Calculated properties

| Formula | Symmetry | Theory | Bulk modulus B [GPa] | measured |
|---|---|---|---|---|
| Tl₂Te₃O₇ | P-1 | r2SCAN | 24 | - |
| K3Ta(O2)4 | I-42m | r2SCAN | 38 | - |
| KLiS | P63/mmc | r2SCAN+rVV10 | 31 | - |
| Ta3W | Immm | r2SCAN | 226 | - |
| Tl₃AsSe₄ | Pnma | r2SCAN | 17 | - |
| Cd6FeO8 | I4/mmm | r2SCAN | 134 | - |
| CePO4 | P6222 | r2SCAN+rVV10 | 103 | CePO4 (P21/c): bulk modulus 121 GPa (polycrystal) |
| BaY₃F₁₁ | P-1 | r2SCAN | 79 | - |
| SrAg₂Si₂ | I4/mmm | r2SCAN | 78 | - |
| GdInSe2 | R-3m | r2SCAN | 40 | - |
| Ti₃Mn₂In | P4/mmm | r2SCAN | 153 | - |
| GdBO3 | C2/c | r2SCAN | 171 | GdBO3 (monoclinic pseudo-vaterite, C2/c): bulk modulus 170 GPa (nanostructure, 300 K, synchrotron powder XRD in diamond anvil cell) |
| Ca₃Ti₂O₇ | Cmc2₁ | r2SCAN+rVV10 | 164 | - |
| Li3LuO3 | R-3 | r2SCAN | 98 | - |
| CrTi₃Te₆ | C2/m | r2SCAN | 40 | - |
| ZrWO₄ | I4₁/amd | r2SCAN | 282 | - |